Calculated properties

Compound; Space group; Case; observed; Functional; Remark; Result
BaCaZr2O6; P4/mmm, tetragonal; -; -; PET-MAD-S 1.6 (machine-learned potential); -; average volume per atom 14.3 Å³/atom
CdHg2Te3; P3m1, trigonal; -; -; Stillinger-Weber (force field); -; "shear modulus (VRH average) 16.15 GPa; Young's modulus (Voigt–Reuss–Hill average) 42.99 GPa; c11 66.11 GPa; c12 31.77 GPa; c13 29.47 GPa; c33 68.24 GPa"
ordered WTe0.5Se1.5; -; two-dimensional (2D) nanosheet; -; HSE06@PBE; -; computed smallest valence-to-conduction band gap at the same k-point 2.029 eV
CdMgSSe; P3m1, trigonal; under uniaxial strain of +1% in the [1-100] direction; -; CHGNet 0.3.0 (machine-learned potential); -; average volume per atom 26.6 Å³/atom
L12 Ni3Ge; Pm-3m, cubic; -; -; SevenNet-0 (machine-learned potential); -; lowest zone-center optical phonon frequency (negative if imaginary) 130.3 cm^-1
RuNiGe2; P21, monoclinic; (010) biaxial strain, ε = -2.4%; -; PBEsol; -; "cell length a 4.583 Å; length of lattice vector b 4.910 Å; unit cell dimension c 4.622 Å; density ρ 9.741 g/cc; average nearest-neighbor distance ⟨dNN⟩ 2.393 Å; minimum distance from Ru to its nearest neighbors 2.405 Å"
Fe3CoNi8; P2/m, monoclinic; (010) biaxial strain, ε = -1.5%; -; MACE-MPA-0 (machine-learned potential); -; average volume per atom 11.0 Å³/atom
4H-SiC; -; under 4 GPa pressure; SiC (R3m) at ambient pressure: volume = 10.34 Å³/atom (diffraction); PBEsol; -; average volume per atom 10.2 Å³/atom
C; Fd-3m, cubic; -; smallest direct gap = 7.3 eV (diamond, 298 K); GW (G₀W₀@PBE); -; computed smallest valence-to-conduction band gap at the same k-point 7.376 eV
Cu4MgPb; P-6m2, hexagonal; under 10 GPa pressure; -; PBE; -; near-Fermi-level density of states (DOS, window half-width ≈ 0.2 eV) 0.187 states/eV per atom
In3O4Cl; P4/mmm, tetragonal; -; -; PBE; doubtful; near-Fermi-level density of states (DOS, window half-width ≈ 0.2 eV) 0.048 states/eV per atom
MgSn3O4; Cm; -; -; PBE+D3; -; computed smallest valence-to-conduction band gap at the same k-point 1.299 eV
ZnTe; F-43m; +2.4% biaxial strain in the (001) plane, other dimensions held; unstrained ZnTe (zinc blende, F-43m): highest zone-centre phonon = 177 cm⁻¹ (single crystal, 300 K, off-resonance Raman); bond-order (force field); without LO-TO splitting; highest phonon wavenumber at q = 0 (without LO–TO splitting) 229 cm^-1
RuCo2NiSi8; Pmmm; -; -; optB86b-vdW; doubtful: it includes the strain energy of another functional's geometry; formation energy per atom -0.39 eV atom⁻¹
Se; P3121, trigonal; (0001) biaxial strain, ε = -2.25%; unstrained Se (P3121): volume = 26.10 Å³/atom (diffraction); PET-OMAD-S+D3(BJ) (machine-learned potential); -; average volume per atom 21.7 Å³/atom
Mn3FeF8; P-4, tetragonal; -; -; PBE+U; -; average volume per atom 12.1 Å³/atom
ZnPb; P-6m2, hexagonal; -; -; PET-MAD-S 1.6 (machine-learned potential); -; formation energy per atom 0.22 eV atom⁻¹
NiAs-type MoN; P63/mmc; -; -; PBE; -; "near-Fermi-level density of states (DOS, window half-width ≈ 0.2 eV) 0.464 states/eV per atom; average vF 6.988 10⁵ m/s"
Fe2Ni2N; P4/mmm, tetragonal; (001) biaxial strain, ε = -1.2%; -; PBE; -; "cell length a 3.709 Å; unit cell dimension c 3.832 Å; density ρ 7.660 g/cc; average nearest-neighbor distance ⟨dNN⟩ 2.020 Å; minimum distance from Fe to its nearest neighbors 1.916 Å; maximum first-shell Fe–neighbour separation r_max 2.666 Å"
Zr6Au2Cu; C2/m, monoclinic; -; -; EAM (force field); doubtful: it relaxed to a cell whose proportions differ from the given one's by over 8%; lowest zone-center optical phonon frequency (negative if imaginary) 54.48 cm^-1
TaNbO5; Pm, monoclinic; (001) biaxial strain, ε = -1%; -; r2SCAN; doubtful; electron effective mass 0.76 mₑ
WSnTe4; P-6m2, hexagonal; -; -; rev-vdW-DF2; -; B0 33 GPa
Sn2Si4C3Ge3; P3m1; +2.4% biaxial strain in the (0001) plane; -; rev-vdW-DF2; -; "cell length a 3.468 Å; unit cell dimension c 20.98 Å; density ρ 4.588 g/cc; average nearest-neighbor distance ⟨dNN⟩ 2.181 Å; maximum first-shell Ge–neighbour separation r_max 2.457 Å; εzz (z normal to the (0001) plane) -0.721 %"
Sr2CuTl2O6; Cmce, orthorhombic; under uniaxial strain of -1.6% in the [010] direction; -; PBEsol; -; "maximum first-shell Tl–neighbour separation r_max 2.103 Å; mean lateral strain ε_lat 0.511 %"
WS2; P63/mmc, hexagonal; under uniaxial strain of +2% in the [11-20] direction; -; PET-OMAD-S+D3(BJ) (machine-learned potential); -; "E(ε) − E(0) 4.766 meV/atom; uniaxial stress (+ tensile, − compressive) 4.643 GPa"
Hg6S3SeTe2; P3m1, trigonal; -; -; PET-OMat-S (machine-learned potential); without LO-TO splitting; highest phonon wavenumber at q = 0 (without LO–TO splitting) 250 cm^-1
Al3NAs2; I-4m2, tetragonal; -; -; PW91; -; formation energy per atom -0.52 eV atom⁻¹
Sr2HfSnO6; Fm-3m; -; -; r²SCAN+rVV10; -; electron effective mass 0.36 mₑ
ordered Sn0.25Si0.75; R3m, rhombohedral; -; -; SCAN; -; average volume per atom 23.3 Å³/atom
HgAuAlO4; R3m, rhombohedral; -; -; SevenNet-l3i5 (machine-learned potential); -; formation energy per atom -0.96 eV atom⁻¹
γ-Li3VO4; -; under uniaxial strain of +1.5% in the [001] direction; unstrained Li3VO4 (Pmn21): optical gap = 3.87 eV (single crystal, UV-visible transmission edge); r2SCAN; -; computed smallest valence-to-conduction band gap at the same k-point 4.312 eV
CaCu5-type LaNi5; P6/mmm, hexagonal; -; volume = 14.46 Å³/atom (diffraction); CHGNet 0.3.0 (machine-learned potential); -; average volume per atom 14.2 Å³/atom